With DFT-PBEsol, we obtain for HgPAs (R3m) a density ρ of 7.111 g/cc, a ⟨d_NN⟩ of 2.713 Å, a unit-cell parameter a of 3.396 Å, a c of 21.49 Å and a ⟨d⟩ from the P site to its 3 NNs of 2.372 Å. Calculations on Sc2Zr2Cd (I4/mmm) with DFT-r2SCAN yield a density ρ of 5.585 g/cc, a ⟨d_NN⟩ of 3.134 Å, a unit-cell parameter a of 3.247 Å, a c of 21.70 Å and a ⟨d⟩ from the Cd site to its 12 NNs of 3.146 Å. With DFT-r2SCAN, we obtain for AgTaWMo (Pm) a density ρ of 14.19 g/cc, a ⟨d_NN⟩ of 2.697 Å, a unit-cell parameter a of 2.706 Å, a lattice parameter b of 4.499 Å, a c of 5.591 Å and an interaxial angle β in the conventional cell of 102.1 degrees. With DFT-r2SCAN, we obtain for Zn2Cd3Te5 (I-4m2) a density ρ of 5.655 g/cc, a ⟨d_NN⟩ of 2.735 Å, a unit-cell parameter a of 4.500 Å, a c of 32.08 Å and a ⟨d⟩ from the Zn site to its 4 NNs of 2.677 Å. With DFT-r2SCAN, we obtain for AlGa2N3 (Imm2) a density ρ of 5.207 g/cc, a ⟨d_NN⟩ of 1.907 Å, a unit-cell parameter a of 3.154 Å, a lattice parameter b of 9.462 Å, a c of 4.455 Å and a ⟨d⟩ from the Ga site to its 4 NNs of 1.952 Å. Calculations on NaSbSe2 (R-3m) with DFT-PBEsol yield a density ρ of 4.960 g/cc, a ⟨d_NN⟩ of 2.906 Å, a unit-cell parameter a of 4.088 Å, a c of 21.00 Å and a ⟨d⟩ from the Na site to its 6 NNs of 3.008 Å. Experimentally, NaSbSe2 (β, NaCl type, high-temperature modification, Fm-3m) has a density of 4.68 g/cm³ (directly measured, not X-ray density). Calculations on TiSi (Cmcm) with DFT-r2SCAN yield a density ρ of 4.275 g/cc, a ⟨d_NN⟩ of 2.464 Å, a unit-cell parameter a of 3.509 Å, a lattice parameter b of 9.361 Å, a c of 3.592 Å and a ⟨d⟩ from the Ti site to its 7 NNs of 2.624 Å. In experiments on TiSi (Pnma), the density is 4.21 g/cm³ (X-ray). Calculations on marcasite-type RuSb2 with DFT-r2SCAN yield a density ρ of 8.869 g/cc, a ⟨d_NN⟩ of 2.645 Å, a unit-cell parameter a of 5.979 Å, a lattice parameter b of 6.714 Å, a c of 3.214 Å and a ⟨d⟩ from the Ru site to its 6 NNs of 2.656 Å. Experiment gives it a density of 9.18 g/cm³ (loellingite, 298 K) and a = 5.951, b = 6.674, c = 3.179 Å (diffraction, on the paper's own axes). With DFT-PBEsol, we obtain for AuInSb (R-3m) a density ρ of 9.795 g/cc, a ⟨d_NN⟩ of 2.821 Å, a unit-cell parameter a of 4.722 Å, a c of 22.84 Å and a ⟨d⟩ from the Sb site to its 4 NNs of 2.901 Å. With DFT-r2SCAN, we obtain for MgLa2HfO6 (C2/m) a density ρ of 7.305 g/cc, a ⟨d_NN⟩ of 2.124 Å, a unit-cell parameter a of 9.870 Å, a lattice parameter b of 5.673 Å, a c of 5.705 Å and an interaxial angle β in the conventional cell of 124.9 degrees. With DFT-r2SCAN, we obtain for BeZn5Te6 (P3m1) a density ρ of 5.520 g/cc, a ⟨d_NN⟩ of 2.598 Å, a unit-cell parameter a of 4.268 Å, a c of 21.01 Å and a ⟨d⟩ from the Be site to its 4 NNs of 2.545 Å. Calculations on CaAgGaAl2 (I4mm) with DFT-r2SCAN yield a density ρ of 4.522 g/cc, a ⟨d_NN⟩ of 2.716 Å, a unit-cell parameter a of 4.139 Å, a c of 11.64 Å and a ⟨d⟩ from the Ag site to its 5 NNs of 2.624 Å. With DFT-HSE06, we obtain for Cs2LiInCl6 (Fm-3m) a density ρ of 3.543 g/cc, a ⟨d_NN⟩ of 2.777 Å, a unit-cell parameter a of 10.40 Å and a ⟨d⟩ from the In site to its 6 NNs of 2.535 Å. Calculations on YAu2Al3 (P6/mmm) with DFT-r2SCAN yield a density ρ of 8.409 g/cc, a ⟨d_NN⟩ of 2.742 Å, a unit-cell parameter a of 5.492 Å, a c of 4.263 Å and a ⟨d⟩ from the Au site to its 6 NNs of 2.656 Å. With DFT-PBEsol, we obtain for La2Ag4ZnIn3 (Amm2) a density ρ of 8.098 g/cc, a ⟨d_NN⟩ of 2.767 Å, a unit-cell parameter a of 6.575 Å, a lattice parameter b of 6.686 Å, a c of 10.44 Å and a mean Zn–neighbor distance (5 nearest neighbors) of 2.553 Å. Calculations on Cs6OPo2 (P-3m1) with DFT-r2SCAN yield a density ρ of 5.061 g/cc, a ⟨d_NN⟩ of 3.128 Å, a unit-cell parameter a of 8.323 Å, a c of 6.735 Å and an average distance from the Cs site to its first coordination shell of 2.877 Å. With DFT-r2SCAN, we obtain for Lu5ScTaO12 (P1) a density ρ of 9.026 g/cc, a ⟨d_NN⟩ of 2.076 Å, a unit-cell parameter a of 6.245 Å, a lattice parameter b of 6.279 Å, a c of 6.323 Å and a mean Sc–neighbor distance (6 nearest neighbors) of 2.153 Å. Calculations on LuYTa2O8 (P2) with DFT-r2SCAN yield a density ρ of 8.638 g/cc, a ⟨d_NN⟩ of 1.970 Å, a unit-cell parameter a of 5.085 Å, a lattice parameter b of 5.441 Å, a c of 5.269 Å and an interaxial angle β in the conventional cell of 96.27 degrees. Calculations on Ca2Pt3Rh (R-3m) with DFT-r2SCAN yield a density ρ of 11.60 g/cc, a ⟨d_NN⟩ of 2.836 Å, a unit-cell parameter a of 5.387 Å, a c of 13.13 Å and a ⟨d⟩ from the Rh site to its 6 NNs of 2.685 Å. With DFT-r2SCAN, we obtain for half-Heusler LiZnAs (F-43m) (-2% uniaxial strain parallel to [110]) a density ρ of 4.808 g/cc, a ⟨d_NN⟩ of 2.534 Å, a shortest Li nearest-neighbour distance of 2.538 Å, a longest Li–X distance (X = first-shell neighbor) of 2.556 Å and a mean transverse strain ε_trans of 0.385 %. Measurements on unstrained LiZnAs (zincblende, F-43m) find a density of 4.58 g/cm³. With DFT-HSE06, we obtain for CaHOBr (P6_3mc) a density ρ of 3.233 g/cc, a ⟨d_NN⟩ of 1.778 Å, a unit-cell parameter a of 3.931 Å, a c of 10.52 Å and a ⟨d⟩ from the Ca site to its 3 NNs of 2.357 Å. Calculations on HfTiS4 (P2/m) with HSE06+D3 yield a density ρ of 4.624 g/cc, a ⟨d_NN⟩ of 2.442 Å, a unit-cell parameter a of 6.070 Å, a lattice parameter b of 3.509 Å, a c of 12.12 Å and an interaxial angle β in the conventional cell of 99.36 degrees. Calculations on A15 Fe (ε_biax = -1.2% in the (001) plane) with DFT-r2SCAN yield a density ρ of 7.879 g/cc, a ⟨d_NN⟩ of 2.338 Å, a shortest Fe nearest-neighbour distance of 2.260 Å, a longest Fe–X distance (X = first-shell neighbor) of 2.803 Å and a (001) out-of-plane strain of 0.547 %. In the lab, unstrained Fe (cubic) shows a density of 7.87 g/cm³. With DFT-r2SCAN, we obtain for ZrZnCu (P-6m2) a density ρ of 7.688 g/cc, a ⟨d_NN⟩ of 2.641 Å, a unit-cell parameter a of 4.366 Å, a c of 2.880 Å and a ⟨d⟩ from the Zn site to its 11 NNs of 2.795 Å.